DFT results

Calculations on Ba4Ge3S9Cl2 [P6_3] (geometry: r2SCAN-rVV10) with B3LYP yield a computed smallest direct gap of 4.09 eV. When it is measured, the band gap is 2.91 eV (hexagonal). Calculations on CsBa2SnS4Cl [P2_1/c] with r2SCAN+D4 yield an a of 10.005 Å, a b-axis length of 8.862 Å, a length of lattice vector c of 12.604 Å and a unit cell parameter beta of 90.81 °. Calculations on hexagonal WC with HSE06 yield an isotropic shear modulus of 320 GPa, a Young's modulus (isotropic average) of 767 GPa, an isotropic transverse contraction ratio of 0.200, an elastic tensor component C11 of 784 GPa, an elastic tensor component C12 of 257 GPa and an elastic tensor component C13 of 177 GPa. When WC (P-6m2) is measured, the shear modulus is 282 GPa (hexagonal), the Young's modulus is 700 GPa (hexagonal), the Poisson's ratio is 0.22 (298 K), the C11 is 720 GPa (single crystal, ultrasonic pulse-echo), the C12 is 254 GPa (single crystal) and the C13 is 267 GPa (single crystal). With BEEF-vdW, Reuss's bound, as under hydrostatic pressure, we obtain for Cd2SiO4 [Fddd] a compression modulus of 100 GPa. In experiments on Cd2SiO4 (Fddd), the bulk modulus is 119.5 GPa (by diffraction, on a single crystal).